First-principles data

When h-scandium mononitride (No. 194) is calculated with LDA (remark: doubtful), the mean high-frequency relative permittivity is 8.632 and the static refractive index n(0) averaged over directions is 2.938. As measured, ScN (Fm-3m) has an electronic permittivity of 8.3 (film, spectroscopic ellipsometry) and a refractive index of 2.46.
We ran LDA on zinc-blende gallium(III) phosphide and found that its mean high-frequency relative permittivity is 10.68, its static refractive index n(0) averaged over directions is 3.268 and its linear birefringence (e-ray index minus o-ray index) is 0.000. When it is measured, the electronic permittivity is 9.11 (cubic) and the refractive index is 3.0137 (at 4000 nm, minimum deviation).
We ran PBE on Na6S5O (No. 157) and found that its mean high-frequency relative permittivity is 3.639 and its static refractive index n(0) averaged over directions is 1.908.
We ran PBEsol on pyrite-type magnesium ditelluride (+1.5% (111) biaxial strain) (remark: doubtful) and found that its mean high-frequency relative permittivity is 10.90 and its static refractive index n(0) averaged over directions is 3.302.
When Ba2PCl (R-3m) (-1.5% biaxial strain in the (10-10) plane) is calculated with PBEsol (remark: doubtful), the mean high-frequency relative permittivity is 6.075 and the static refractive index n(0) averaged over directions is 2.465.
We ran PBEsol on ordered AlAs0.4Sb0.6 (No. 119) (remark: doubtful) and found that its mean high-frequency relative permittivity is 11.53.
We ran LDA on AlNbO4 (aluminium niobate) (No. 115) and found that its mean high-frequency relative permittivity is 6.082.
When NaNO2 (Imm2) is calculated with PBE, the mean high-frequency relative permittivity is 2.261 and the static refractive index n(0) averaged over directions is 1.504. When NaNO2 (Imm2) is measured, the refractive index is 1.6365 (single crystal, at 1065 nm, greatest principal value).
When ordered Hf0.5Zr0.5S2 (No. 10) is calculated with PBE+D3(BJ) (remark: doubtful), the mean high-frequency relative permittivity is 9.598 and the static refractive index n(0) averaged over directions is 3.098.
We ran PBE on Ga2AlPAs2 (No. 156) (remark: doubtful) and found that its mean high-frequency relative permittivity is 11.53.
When CaHfMoO6 (No. 149) is calculated with PBEsol, the mean high-frequency relative permittivity is 4.790, the static refractive index n(0) averaged over directions is 2.188 and the lowest zone-center optical phonon frequency (negative if imaginary) is 14.66 cm^-1.
We ran PBE on ordered Hf0.75Zr0.25O2 (No. 215) and found that its mean high-frequency relative permittivity is 5.238, its static refractive index n(0) averaged over directions is 2.289 and its linear birefringence (e-ray index minus o-ray index) is 0.000.